{"formula": "CdBi2O6", "sg": "P-31m", "xc": "PBEsol", "energy of formation [eV per atom]": -0.92}
{"formula": "Cr3Rh4", "sg": "I4/mmm", "case": "biaxially strained by -1.5% in the (001) plane", "xc": "v2-sregTM", "density of states within about 0.2 eV of the Fermi level [states/eV per atom]": 0.933}
{"formula": "TaCo2", "sg": "Fd-3m", "case": "-4.5% uniaxial strain along [111]", "xc": "PBEsol", "volume [Å³ per atom]": 12.0, "experiment": "unstrained TaCo2 (Fd-3m): volume = 12.59 Å³/atom (diffraction)"}
{"formula": "wurtz-stannite AgCd2GaS4", "case": "under uniaxial strain of -2.4% in the [001] direction", "xc": "PET-OMAD-S+D3(BJ) (machine-learned potential)", "energy relative to the unstrained cell [meV/atom]": 3.004, "uniaxial stress, positive in tension [GPa]": -1.771}